First-principles data

* F6HfSr [Fm-3m], on the lattice of CaHfF6: HSE06+BSE E_B of the lowest-lying direct exciton 3.202 eV, lowest bright exciton energy 6.957 eV, real part of the complex refractive index at 589 nm with excitonic effects 1.464
* AuOsRuSc3 [I4/mmm]: HSEsol theoretical E_g 0.0 eV
* RbLiZrF6 [P312]: B3PW91 theoretical E_g^dir 9.576 eV
* Br2HIRb4 [P2/m]: PBEsol wavenumber of the lowest-lying optical phonon at the Brillouin zone centre (negative if imaginary) 17.58 cm-1, average electronic part of the relative permittivity 2.732, directionally averaged long-wavelength refractive index 1.653
* NbSe4Y [C2/c], +2% biaxial strain in the (010) plane, other dimensions held: PET-MAD-S 1.6 (machine-learned potential) (remark: without LO-TO splitting) highest-frequency Γ mode without LO–TO splitting 281 cm-1
* Fr2AgInCl6 [Fm-3m]: r2SCAN theoretical E_g 1.6 eV
* K2SbScTe4 [P2/m]: r2SCAN average electron effective mass 0.24 m_0
* Al2Co2Si [P-3m1], +2% uniaxial strain along [0001], other dimensions held: r2SCAN+rVV10 density of electronic states g(E) within roughly 0.2 eV on either side of the Fermi level 0.593 states/eV per atom, strain-induced change in total energy 4.836 meV/atom, σ (uniaxial, tension positive) 5.990 GPa
* InGaZnO4 [R3m], -2% biaxial strain in the (0001) plane: r2SCAN0 theoretical E_g^dir 4.042 eV; vs observed: unstrained InGaZnO4 (R-3m): band gap = 3.27 eV (powder, optical gap)
* β-cristobalite O2Si [I-42d], +4.5% shear strain between [110] and [001]: r2SCAN strain-induced change in total energy 2.458 meV/atom, shear component of the stress tensor 1.131 GPa
* Al2O6SrTi [R-3]: HSE06 (remark: doubtful: it includes the strain energy of another functional's geometry) heat of formation -3.2 eV atom⁻¹
* NbPtS3Se [P3m1]: rVV10 volume per atom 20 Å3/atom
* Ge2SSbScSe4 [Cm]: LDA average electron effective mass 0.23 m_0
* Se2Zr [R-3m]: DD-PBE0 theoretical E_g 0.9 eV; vs observed: Se2Zr (P-3m1): band gap = 1.12 eV (single crystal, optical absorption)
* AuCdNiSr [R3m], +4.5% biaxial strain in the (11-20) plane: r2SCAN (remark: doubtful) strain-induced change in total energy 18.31 meV/atom
* rhombohedral Ba2BiO6Ta, at 10 GPa: DSH theoretical E_g 4.1 eV; vs observed: Ba2BiO6Ta (R-3): band gap = 3.2 eV (film, 40 nm, optical absorption)